Computed values

We ran r2SCAN+rVV10 on MnMoPAs (P3m1) (remark: not the ground state) and found that its DOS near EF (about ±0.2 eV) is 0.459 states/eV per atom, its ⟨vF⟩ is 3.533 10⁵ m/s, its spin polarization around the Fermi energy is -20.41 % and its max. atomic spin moment ms is 2.552 μ_B.
When Li2TaNbO6 (Fm-3m) is calculated with DFT (PBEsol), the volume is 12 A^3/atom.
When CdZn3O4 (Amm2) is calculated with DFT (PBE), the distance from zinc to the furthest atom in its first coordination sphere is 2.062 Å.
When MgMnF4 (Cmmm) is calculated with RPBE, the me* is 0.51 m₀.
When ScTaO4 (P21/c) is calculated with LAK, the calculated minimum direct energy gap is 4.346 eV.
We ran hybrid DFT (HSE06) on Cd2Zn2Se3Te (Pm) and found that its calculated minimum direct energy gap is 1.774 eV.
When ZrTiO4 (I-4m2) (under biaxial strain of -1% in the (001) plane) is calculated with DFT (PBE), the me* is 0.79 m₀.
When PbSc2B2O7 (R32) is calculated with MACE-MPA-0 (machine-learned potential) (remark: without LO-TO splitting), the highest Γ-point phonon frequency is 1161 cm^-1.
When ZrO2 (P42/nmc) is calculated with DFT (PBEsol) (remark: doubtful), the directional harmonic mean hole mass ⟨1/mh*⟩⁻¹ is 1.562 m₀.
When a 2D slab of SnCl2 is calculated with HSE06@PBE, the E_vac − E_VBM is 7.4 eV.
We ran rVV10 on BaGa2Al2 (C2/m) (remark: doubtful: it includes the strain energy of another functional's geometry) and found that its E_f is -0.3 eV/atom.
We ran DFT (PBEsol) on Mg3CdZn2O6 (Cm) (+3% [010] uniaxial strain) and found that its volume is 13 A^3/atom.
When HgCdSeTe (Pmm2) is calculated with DFT (PBE) (remark: without LO-TO splitting), the highest Γ-point phonon frequency is 157 cm^-1.
When Ru2MnPt3Ni2 (Cmmm) is calculated with PET-OMat-S (machine-learned potential) (remark: without LO-TO splitting), the highest Γ-point phonon frequency is 224 cm^-1.
We ran DFT (PBE) on TaNbN2 (Cm) and found that its volume is 11 A^3/atom.
When Ga2CO (P-6m2) is calculated with DFT (LDA), the DOS near EF (about ±0.2 eV) is 0.085 states/eV per atom.
We ran DFT (PBE) on Cd2SnGeO6 (R3) and found that its volume is 12 A^3/atom.
We ran MACE-MPA-0 (machine-learned potential) on Fe3SnGe (R3m) (-2.25% biaxial (0001) strain at constant perpendicular cell length) and found that its total energy per atom referenced to zero strain is 13.64 meV/atom and its ⟨σ∥⟩ (tension positive) is -7.025 GPa.
When BiSb (R3m) is calculated with PBE0, the calculated minimum direct energy gap is 1.058 eV.
When ZrNbCN (P4/mmm) (P4/mmm configuration, 33% heteroatomic pairs) is calculated with DFT (PBE), the density is 7.400 g/cm³, the average nearest-neighbor distance is 2.243 Å, the unit cell dimension a is 3.221 Å and the cell parameter along the c axis is 18.18 Å.
We ran HSE06@PBE on In5Cl9 (R-3c) (P = 1.5 GPa) and found that its calculated VBM–CBM gap is 3.5 eV.
We ran DFT (r2SCAN) on CrSi2 (P6422) (-0.75% biaxial strain in the (0001) plane) (remark: without LO-TO splitting) and found that its highest Γ-point phonon frequency is 497 cm^-1. Measurements on unstrained CrSi2 (P6422) find a highest zone-centre phonon of 456 cm⁻¹ (single crystal, 295 K, circularly polarised Raman).
We ran DFT (PBE) on Pt3NiSi4 (Pmc21) (under biaxial strain of +0.75% in the (001) plane) and found that its volume is 15 A^3/atom.
We ran DFT (PBEsol) on GeSi4 (R3m) (+3% [11-20] uniaxial strain) and found that its total energy per atom referenced to zero strain is 8.416 meV/atom and its uniaxial stress (+ tensile, − compressive) is 4.316 GPa.
When TiTaO4 (Cmmm) is calculated with DFT (PBEsol), the DOS near EF (about ±0.2 eV) is 0.538 states/eV per atom, the spin polarization around the Fermi energy is 37.80 % and the max. atomic spin moment ms is 0.394 μ_B.
When 4H hexagonal Ag is calculated with DFT (PBEsol), the unit cell dimension a is 2.871 Å, the cell parameter along the c axis is 9.337 Å, the density is 10.75 g/cm³, the average nearest-neighbor distance is 2.863 Å, the shortest Ag–neighbor distance in the first coordination shell is 2.863 Å and the distance from silver to the furthest atom in its first coordination sphere is 2.871 Å. Experimentally, it has a = 2.886, c = 10 Å (diffraction). Experimentally, Ag (Fm-3m) has a density of 10490 kg/m³ (>99% pure).
We ran PBEsol+D3(BJ) on CuTe2I (P21/c) (+6.75% shear strain between [001] and [010]) and found that its directional harmonic mean hole mass ⟨1/mh*⟩⁻¹ is 0.646 m₀.
We ran EAM (force field) on A15 Ta and found that its ΔE vs. BCC is 35.17 meV/atom.
When TiPtSi (F-43m) (under biaxial strain of -0.8% in the (001) plane) is calculated with SevenNet-0 (machine-learned potential), the volume is 17 A^3/atom.
We ran DFT (PBE) on Heusler Co2MnSi (Fm-3m) and found that its DOS near EF (about ±0.2 eV) is 0.311 states/eV per atom, its ⟨vF⟩ is 5.070 10⁵ m/s, its spin polarization around the Fermi energy is 99.87 %, its Voigt–Reuss–Hill shear modulus is 109.5 GPa, its E_Hill is 281.9 GPa and its elastic constant C11 is 317.0 GPa.
We ran MACE-MPA-0 (machine-learned potential) on MnFe2CoPd8 (Pmm2) and found that its E_f is -0.1 eV/atom.
We ran DFT (PBEsol) on TiAl (C2/m) and found that its DOS near EF (about ±0.2 eV) is 0.647 states/eV per atom.